DFT-LDA run on Ti3Ta5C4 (P3m1) finished: density of states within about 0.4 eV of the Fermi energy = 0.625 states/eV per atom
GGA-PBE run on Li2CuMoWO8 (P1) finished: ΔEf = -1.89 eV per atom
HSE06@PBE run on hafnium germanate (HfGeO4) (I-4m2), (100)-oriented surface, 3.9 Å slab finished: calculated band gap = 4.75 eV
GGA-PBE run on WMn2Sn (110) surface (Fm-3m), 6.5 Å slab (remark: doubtful) finished: density of states within about 0.2 eV of the Fermi energy = 1.522 states/eV per atom
LAK run on Si3H (P-3m1), 2D sheet, 2-layer stack finished: ionisation energy = 4.90 eV
GGA-PBE run on ordered Cd0.4Zn0.6S (Cm), neutral sulfur antisite on the cadmium site (S_Cd) (site 1 of 2), 30 atoms per supercell, pure elements as reference finished: formation enthalpy = 3.05 eV
GGA-PBEsol run on Sn2GeSeTe2 (P3m1), neutral missing tin atom (v_Sn) (next to 6 Te), 24 atoms per supercell, pure elements as reference (remark: doubtful) finished: formation enthalpy = 0.80 eV
HSE06@PBE run on RhTaO4 (110) surface (I41md), 9.5 Å slab finished: calculated minimum direct energy gap = 2.236 eV
GGA-PBE run on In2CS (11-20) surface (R3m), 7.6 Å slab (remark: doubtful: it includes the strain energy of another functional's geometry) finished: surface energy σ = 0.73 J/m^2
r²SCAN run on Fe2CoNiB4 (Pm), iron-site molybdenum (Mo_Fe) (site 1 of 2), 1 in every 8 substituted (remark: doubtful: it includes the strain energy of another functional's geometry) finished: ΔE_sub = 0.31 eV
GGA-PBE run on CuGaSSe (11-20) surface (P3m1), 3.9 Å slab finished: surface energy σ = 0.13 J/m^2
GGA-PBE run on GaAlNAs (R3m), (11-20) surface, 5.3 Å film finished: E_vac − E_CBM = 4.24 eV
vdW-DF-C09 run on Ta3CN2 (P-6m2) finished: density of states within about 0.4 eV of the Fermi energy = 0.397 states/eV per atom
PBE+D3(BJ) run on α-SnO (P4/nmm) finished: a = 3.837 Å, c lattice constant = 4.759 Å, density = 6.385 g/cc, mean nearest-neighbour distance = 2.241 Å, average nearest-neighbor distance around Sn (CN = 4) = 2.241 Å [experiment: a = 3.799, c = 4.841 Å (diffraction), density 6.25 g/cm³ (tetragonal, PbO (red) type)]
GGA-PBEsol run on CoNiGeSi (Pmc21), (010) surface, 5.8 Å film finished: density of states within about 0.2 eV of the Fermi energy = 0.505 states/eV per atom
PBEsol0 run on ordered HfS0.4Se1.6 (P3m1), selenium-site antimony (Sb_Se) (site 2 of 8), 12.5% Sb substitution finished: calculated occupied-unoccupied gap = 0.000 eV